First-principles data

formula & space group & case & measured & method & remark & result \\
\hline
Hf2N2Se & P-3m1 & - & - & optB86b-vdW & - & total-energy difference E − E_P63/mmc 14.44 meV atom⁻¹ \\
trigonal InPbGaF$_{6}$ & No. 149 & - & - & PBEsol & - & volume 18.3 A^3/atom \\
trigonal diniobium carbide & No. 164 & - & - & HSEsol & - & volume 13.7 A^3/atom \\
tetragonal SrCaCo$_{4}$C$_{4}$ & No. 97 & lattice parameters set to SrCaCo$_{4}$N$_{4}$ values & - & HSE06 & - & calculated VBM–CBM gap 0.00 eV \\
tetragonal CdLi$_{2}$SiTe$_{4}$ & No. 121 & - & - & PET-OMat-S (machine-learned potential) & - & volume 31.2 A^3/atom \\
hexagonal Pt$_{2}$PbSi$_{2}$ & No. 194 & - & - & r²SCAN+SOC & - & formation energy from the elements -0.42 eV/atom \\
trigonal Ti$_{2}$Ni$_{4}$ZnAl & No. 164 & - & - & HISS & - & volume 12.8 A^3/atom \\
tetragonal MgAu$_{2}$CoC & No. 123 & - & - & SevenNet-l3i5 (machine-learned potential) & - & volume 14.3 A^3/atom \\
VHfTaS6 & R-3 & R-3 order with 100% unlike pairs & - & rev-vdW-DF2 & - & average DOS within approximately ±0.4 eV of the Fermi level 0.446 states/eV per atom; spin polarization ratio near the Fermi energy 55.47 %; largest single-site spin moment (m$_{max}$) 1.444 μB; relative energy vs. R3 ordering 0.405 meV atom⁻¹ \\
tetragonal CoPd$_{2}$Zn & No. 99 & - & - & HSE06 & doubtful & formation energy from the elements -0.33 eV/atom \\
CaRh3Ga2 & P6/mmm & - & - & HSE06 & - & wavenumber of the lowest-lying optical phonon at the Brillouin zone centre (negative if imaginary) 45.52 cm⁻¹ \\
triclinic PtS$_{2}$Cl$_{6}$ & No. 2 & under an applied pressure of 4 GPa & - & B3PW91 & - & calculated smallest valence-to-conduction band gap at the same k-point 3.333 eV \\
monoclinic Ba$_{2}$CN$_{2}$Cl$_{2}$ & No. 12 & lattice parameters set to Eu$_{2}$CN$_{2}$Cl$_{2}$ values & - & PBEsol & - & avg. NN distance r$_{NN}$ 2.077 Å; Ba-site bond length averaged over the 3 nearest neighbours 2.583 Å \\
cubic Cs$_{2}$LiInCl$_{6}$ & No. 225 & - & Cs2LiInCl6 (R-3m): volume 28.02 Å³/atom (diffraction) & LDA & - & volume 25.0 A^3/atom \\
orthorhombic HfWV$_{2}$Si$_{4}$ & No. 25 & - & - & r2SCAN & - & formation energy from the elements -0.22 eV/atom \\
monoclinic C$_{3}$H$_{9}$ISn & No. 11 & - & - & r²SCAN+D3(BJ) & doubtful & volume 13.5 A^3/atom \\
MoRu3Ge4 & R3 & - & - & PBEsol & - & formation energy from the elements -0.26 eV/atom \\
hexagonal La$_{3}$O & No. 182 & - & - & optPBE-vdW & - & average DOS within approximately ±0.2 eV of the Fermi level 1.273 states/eV per atom \\
tetragonal molybdenum dioxide & - & - & - & HSE12 & doubtful: the cells may differ in a second way, such as a distortion that only some of them made, so their differences needn't come from the stated change & net spin moment 0.67 μB per atom \\
K2LiMnH6 & P-3m1 & - & - & PBEsol & - & c$_{44}$ 4.71 GPa; largest single-site spin moment (m$_{max}$) 2.036 μB; E$_{MCA}$ (positive: easy axis, negative: easy plane) -0.086 meV atom⁻¹; magnetocrystalline anisotropy energy density (positive for an easy axis) -1.039 MJ/m³; ν (Hill average) 0.245; v$_{L}$ (polycrystal) 4.166 km/s \\
hexagonal Pd$_{3}$InSn$_{2}$ & No. 194 & - & - & HSE06 & - & average DOS within approximately ±0.4 eV of the Fermi level 0.364 states/eV per atom \\
monoclinic Mg$_{3}$Y$_{2}$Co$_{2}$ & No. 12 & - & - & r2SCAN & - & formation energy from the elements -0.04 eV/atom \\
L10 NiFe & No. 123 & - & volume 11.49 Å³/atom (diffraction) & OFR2 & - & volume 10.8 A^3/atom \\
cubic PbNbF$_{6}$ & No. 225 & - & - & r2SCAN & doubtful: the average over energy may be far from the value at the Fermi level itself, and can even change the other way & average DOS within approximately ±0.2 eV of the Fermi level 1.897 states/eV per atom \\